Q: What does DFT (PBEsol) give for CeFSe in P6₃/mmc?
A: The volume is 19.4 Å³/atom.

Task: estimate the PET-OMAD-S+D3(BJ) (machine-learned potential) result for C2H6IP in Pbca.
Answer: volume 11.7 Å³/atom

Q: What does Stillinger-Weber (force field) give for Hg₂S₇Zn₅ in I4̄m2 (under biaxial strain of -2% in the (001) plane)?
A: The volume is 20.9 Å³/atom.

Q: What does DFT (LDA) give for Bi₂P₂Ti₃Zr in P3m1?
A: The volume is 18.5 Å³/atom.

Task: estimate the DFT (PBEsol) result for C₂N₂NbZr₃ in R3̄m.
Answer: volume 11.8 Å³/atom

Q: What does DFT (r2SCAN) give for AuRuSc₂ in Pm3̄m?
A: The volume is 17.8 Å³/atom.

Task: estimate the MACE-MPA-0+D3(BJ) (machine-learned potential) result for alpha-CF4 in C2/c.
Answer: volume 15.2 Å³/atom
As measured, CF4 (C2/c) has a volume of 13.28 Å³/atom (diffraction).

Q: What does DFT (r2SCAN) give for As₃GaIn₃Sb in P4/mmm?
A: The volume is 23.6 Å³/atom.

Task: estimate the CHGNet 0.3.0+D3(BJ) (machine-learned potential) result for chalcostibite CuSbS2 in Pnma (-2.4% uniaxial strain along [010]) (remark: doubtful: it relaxed to a cell whose proportions differ from the given one's by over 8%).
Answer: volume 19.6 Å³/atom
Experiment gives unstrained CuSbS2 (Pnma) a volume of 20.69 Å³/atom (diffraction).

Q: What does OFR2 give for rhodium metal (Rh) (under biaxial strain of -2% in the (110) plane)?
A: The volume is 13.2 Å³/atom.
In experiments on unstrained Rh (Fm-3m), the volume is 13.75 Å³/atom (diffraction).

Task: estimate the DFT (r2SCAN) result for Fe₄RhTi₅ in P4/mmm (remark: doubtful).
Answer: volume 13.6 Å³/atom

Task: estimate the optB88-vdW result for Al₃CuRu₂ in P4/mmm.
Answer: volume 13.7 Å³/atom

Task: estimate the DFT (PBEsol) result for Pt₃Si in C2/m (under biaxial strain of -1% in the (100) plane).
Answer: volume 14.5 Å³/atom

Task: estimate the AM05 result for 2H-cuprous aluminate.
Answer: volume 10.0 Å³/atom
In experiments on CuAlO2 (P63/mmc), the volume is 9.99 Å³/atom (diffraction).

Q: What does PET-OMat-S (machine-learned potential) give for CoIr₂Zr₄ in R3̄m?
A: The volume is 19.3 Å³/atom.

Task: estimate the LAK result for Pt in Fm-3m.
Answer: volume 16.1 Å³/atom
Measurements on it find a volume of 15.09 Å³/atom (diffraction).